First-principles data

Compound & Space group & Case & measured & Functional & Remark & Result \\
\hline
CsTlIn2Cl4 & P2/m & - & - & DFT-r2SCAN & doubtful & orientationally averaged effective hole mass (harmonic average) 1.480 m_e \\
beta-tin selenide & Cmcm & +1.5% (001) biaxial strain & unstrained SnSe (orthorhombic, Pnma): hole mass 0.15 m_e (density-of-states) & DFT-r2SCAN & - & orientationally averaged effective hole mass (harmonic average) 0.106 m_e \\
W3Se5Te & Cm & - & - & rev-vdW-DF2 & - & orientationally averaged effective hole mass (harmonic average) 0.990 m_e \\
alpha-La2WO6 & - & -1.5% (001) biaxial strain & - & DFT-r2SCAN & doubtful & orientationally averaged effective hole mass (harmonic average) 2.492 m_e \\
silicon carbide (SiC) & P3m1 & +1% (11-20) biaxial strain & unstrained SiC (4H, P63mc): hole mass 1 m_e (density-of-states) & MGGAC & - & orientationally averaged effective hole mass (harmonic average) 0.622 m_e \\
Li14P2N6O3 & P-3 & +1.2% biaxial strain in the (0001) plane & - & DFT-r2SCAN & doubtful & orientationally averaged effective hole mass (harmonic average) 2.608 m_e \\
TlAgCdS2 & P2/c & - & - & DFT (LDA) & - & orientationally averaged effective hole mass (harmonic average) 0.817 m_e \\
Rb2MgPo2 & Ibam & - & - & DFT-PBEsol & - & orientationally averaged effective hole mass (harmonic average) 1.194 m_e \\
zirconium trisulfide (ZrS3) & P21/m & applied [001]–[010] shear of +2.25% & unstrained ZrS3 (P21/m): hole mass 0.49 m_e (along a, nano-ARPES) & rev-vdW-DF2 & - & orientationally averaged effective hole mass (harmonic average) 0.689 m_e; strain energy 0.667 meV per atom; shearing stress (τ) 0.450 GPa \\
K3Rb2AuO2Te & P-4m2 & - & - & TM & doubtful & orientationally averaged effective hole mass (harmonic average) 1.925 m_e \\
Ba2PdSe & R-3m & - & - & r2SCAN+rVV10 & - & orientationally averaged effective hole mass (harmonic average) 0.427 m_e \\
ordered Hf0.25Zr0.75O2 & P1 & +1.5% (001) biaxial strain & - & r2SCAN+rVV10 & - & orientationally averaged effective hole mass (harmonic average) 1.784 m_e \\
Zn6S2Te3Se & P1 & under an applied pressure of 2 GPa & - & GLLB-SC & - & orientationally averaged effective hole mass (harmonic average) 0.324 m_e \\
C10H10Cl2HgN6O2 & P-1 & - & - & rVV10 & doubtful & orientationally averaged effective hole mass (harmonic average) 1.731 m_e \\
CsY2TlTe4 & P-6m2 & - & - & DFT-PBEsol & - & orientationally averaged effective hole mass (harmonic average) 0.558 m_e \\
RbCaCO3F & P-6m2 & - & - & DFT (LDA) & doubtful & orientationally averaged effective hole mass (harmonic average) 1.441 m_e \\